1. face-centered cubic Au(1 0 0) surface: r²SCAN+rVV10 electron work function 5.2 eV; vs measured: work function = 5.22 eV ((100) face)
2. alpha-WB(0 0 1) surface: DFT-r2SCAN electron work function 4.6 eV
3. tetragonal B1 C1 Ni1 Y1(1 1 1) surface [No. 129], without spin polarization: DFT-r2SCAN electron work function 3.8 eV
4. hexagonal B1 Nb2 Si3 Zr3(10-10) surface [No. 193]: DFT-r2SCAN electron work function 4.7 eV